Calculated properties

Ni2MnBr6 (P-31m, #162)
functional: r²SCAN+U
volume: 26.4 Å³ per atom

RbNaHgCl4 (Ama2, #40)
functional: r²SCAN+rVV10
formation energy: -1.60 eV per atom

NpO2(CO3) (Imm2)
functional: r²SCAN+rVV10
volume: 13.2 Å³ per atom

TiFe2 (I4/mmm, #139)
functional: r2SCAN
formation energy: -0.12 eV per atom
expt.: TiFe2 (P63/mmc): formation enthalpy = -81.6 kJ/mol, or -0.282 eV per atom (at 298 K, by solution calorimetry)

anti-Ruddlesden-Popper Sr4P2O (I4/mmm)
functional: derived from G0W0 with the Wannier-Mott model (from r²SCAN)
calculated mismatch between the optical gap and 3.9 eV: 1.54 eV

Tl2CdGeTe4 (I-42m)
functional: HSE06
calculated least direct gap: 0.76 eV

LaCuCl4 (I4_1/a, #88)
functional: r²SCAN+rVV10
net magnetic moment: 0.00 μB per atom

K3P (potassium phosphide) (P6_3/mmc, #194)
functional: PBE
volume: 36.1 Å³ per atom